First-principles data

At the RPBE level, Cl5 I1 K2 Re1 (I4mm, no. 107) (remark: doubtful: it includes the strain energy of another functional's geometry) shows an E<sub>f</sub> of -1.3 eV per atom.
At the GGA-PBEsol level, a neutral native Ga interstitial (Ga<sub>i</sub>) in As1 Ga1 In1 N1 (P3m1, no. 156) (36-atom supercell) shows a displacement d<sub>max</sub> of the most displaced host atom of 0.151 Å.
At the PBE+D3(BJ) level, a 2D form of F1 H3 O1 (Pnma, no. 62) (2 layers thick) shows an ionization potential of 8.9 eV.
According to r2SCAN+D3(BJ)-ATM, GeSiO4 (C2221) has an average high-frequency dielectric constant of 2.469 and a static refractive index n(0) averaged over directions of 1.571.
At the r2SCAN+rVV10 level, Mo1 O6 V3 (R3, no. 146) (remark: doubtful: the run may have ended in a false, metastable or unconverged electronic or spin state) shows a density of states N(E) averaged over approximately E<sub>F</sub> ± 0.4 eV of 0.574 states/eV per atom, a spin polarisation near the Fermi level of 46.29 % and a largest single-site spin moment (m<sub>max</sub>) of 1.722 Bohr magnetons.
According to WC, Ag6 Au1 Pd1 (P4/mmm, no. 123) has a density of states N(E) averaged over approximately E<sub>F</sub> ± 0.4 eV of 0.250 states/eV per atom.
At the DFT-LDA level, neutral antisite Mg on the Zn sublattice (Mg<sub>Zn</sub>) in ordered Mg<sub>0.6</sub>Zn<sub>0.4</sub>O (R-3m, no. 166) (vs. pure elements, 40 atoms/cell) (remark: doubtful: it includes the strain energy of another functional's geometry) shows a formation energy of -3.0 eV.
At the DFT-LDA level, the zinc blende hafnium carbide (110) surface (t<sub>film</sub> = 14.3 Å) shows an ionization potential of 3.4 eV.
At the DFT-LDA level, a 2D form of 4H-tin disulfide (2 layers thick) shows an energy of cleavage of 0.2 J m-2.
According to rev-vdW-DF2, the (110) surface of TiPtSi (F-43m) (8.3 Å film) has a CBM depth below vacuum of 4.2 eV.
According to GGA-PBEsol, Co2AsSb (Cm) has an E<sub>f</sub> of -0.3 eV per atom.
According to r²SCAN, a neutral F interstitial in GaSc3N4 (P-43m) (32-atom cell) has a total spin magnetic moment of the cell of 1 Bohr magnetons and a largest single-site spin moment (m<sub>max</sub>) of 0.127 Bohr magnetons.
According to PBE+D3(BJ), a 2D form of arsenic trisulfide (P-1, no. 2) (2 layers thick) has an energy of cleavage of 0.3 J m-2.
According to GGA-PBEsol, Sn substituting for Sb in rhombohedral Sb (R-3m) (1 in 32) has a ΔE<sub>sub</sub> of -0.2 eV.
According to GGA-PBEsol, the Ca1 Ge2 Mn2 (100) surface (I4/mmm, no. 139) (t<sub>film</sub> = 7.9 Å) has a surface energy σ of 1.6 J m-2.
According to MACE-MPA-0 (machine-learned potential), Si12C10SnGe (Amm2) has a VRH shear modulus G of 96.36 GPa, a Young's modulus (Voigt–Reuss–Hill average) of 243.3 GPa, an ω<sub>max</sub>(Γ) of the simulation cell of 805.0 cm^-1, an energy of mixing ΔE<sub>mix</sub> (reference states: Si<sub>6</sub>C<sub>5</sub>Ge and Si<sub>6</sub>C<sub>5</sub>Sn, both in space group Pmm2) of 1.904 meV per atom, a polycrystalline Poisson's ratio ν (Hill average) of 0.263 and a longitudinal sound speed in the polycrystalline material of 8.991 km/s.
At the GGA-PBE level, the (11-20) surface of Si3C (R3m) (3.4 Å film) shows an ionization potential of 5.0 eV.
According to HSE, the Al1 As1 B1 Sb1 (11-20) surface (R3m, no. 160) (t<sub>film</sub> = 7.8 Å) has a CBM depth below vacuum of 4.1 eV.
At the HSE06@PBE level, the (100) surface of MgZn2S2Se (I-4m2) (8.0 Å film) shows an ionization potential of 6.7 eV.
According to vdW-DF-cx, Si substituting for Al (site 2 of 4) in Al4Se3S (P3m1) (1 in 16) (remark: doubtful) has a total spin magnetic moment of the cell of 0.109 Bohr magnetons and a largest single-site spin moment (m<sub>max</sub>) of 0.019 Bohr magnetons.
At the r²SCAN level, Mo2 Ta2 W1 (C2/m, no. 12) shows a density of states N(E) averaged over approximately E<sub>F</sub> ± 0.2 eV of 0.482 states/eV per atom.
According to GGA-PBEsol, Lu1 O6 Sc2 Y1 (R3, no. 146) has an average high-frequency dielectric constant of 4.440, a static refractive index n(0) averaged over directions of 2.107 and a n<sub>e</sub> − n<sub>o</sub> of -0.116.
According to PBE+D3(BJ), a 2D form of S4 Sn1 Zr1 (P2/m, no. 10) (2 layers thick) has an ionization potential of 6.6 eV.
At the HSE06@PBE level, a sheet of GaS (R-3m) (2 layers) shows a theoretical minimum direct energy gap of 2.871 eV. Measurements on GaS (3-layer polytype, R-3m) find a band gap of 2.55 eV (film, room-temperature photoluminescence).